Simulation summary

Li2In2SiS6 in Cc; HSE06; calculated VBM–CBM gap 3.3 eV; vs measured: band gap 3.61 eV
HoNiSb in F-43m; rVV10; formation energy from the elements -0.8 eV atom⁻¹
PbB4O7 in Pmn2_1; r2SCAN; lattice parameter along the a axis 10.858 Å; b 4.460 Å; lattice parameter c 4.249 Å; vs measured: a = 10.86, b = 4.463, c = 4.251 Å (293 K, diffraction, on the paper's own axes)
benitoite-type BaTiSi3O9; LAK; calculated lowest direct bandgap 3.70 eV
FeB-type MnB in Pnma; HSE06+D3; magnetic moment 1.5 μB/atom; vs measured: saturation moment per atom 0.96 μB (0 K)
ZrO2 in P42/nmc; B3LYP; calculated lowest direct bandgap 6.07 eV; vs measured: ZrO2 (tetragonal, P42/nmc): smallest direct gap 5.87 eV (film, nanostructure, 5 nm layers in Al2O3 nanolaminate, Al2O3 absorption subtracted, optical transmission and reflection)
CaCl2-type CaBr2; r2SCAN+rVV10; cohesive energy 4.02 eV atom⁻¹; vs measured: cohesive energy 3.76 eV per atom (heats of formation)
Ag2WO4 in Pnn2; PBE+U; calculated lowest direct bandgap 1.65 eV; vs measured: optical gap 3.22 eV (at an unstated temperature, on a commercial sample)
antifluorite Li2S in Fm-3m; r2SCANh; V/N 15 Å3/atom; vs measured: volume 15.62 Å³/atom (diffraction)
wakefieldite (CeVO4); r2SCAN; V/N 15 Å3/atom; vs measured: volume 14.83 Å³/atom (diffraction)
filled skutterudite CeFe4P12 in Im-3; AM05; V/N 13 Å3/atom
CsCu2I3 in Cmcm, geometry: r2SCAN-rVV10; r2SCAN0; calculated lowest direct bandgap 4.25 eV
Li2SiO3 in Cmc2_1; r2SCAN+rVV10; lattice parameter along the a axis 9.322 Å; b 5.342 Å; lattice parameter c 4.647 Å; vs measured: a = 9.36, b = 5.395, c = 4.675 Å (diffraction, on the paper's own axes)
half-Heusler TiNiSb; LAK; m_spin(Ti) 0.55 μ_B
calcite CaCO3 in R-3c; PBEsol; lattice parameter along the a axis 4.994 Å; lattice parameter c 16.881 Å; vs measured: a = 4.989, c = 17.08 Å (calcite, X-ray powder diffraction)
CuHg(SeO3)2 in P2_1/c; optB86b-vdW; m_spin(Cu) 0.58 μ_B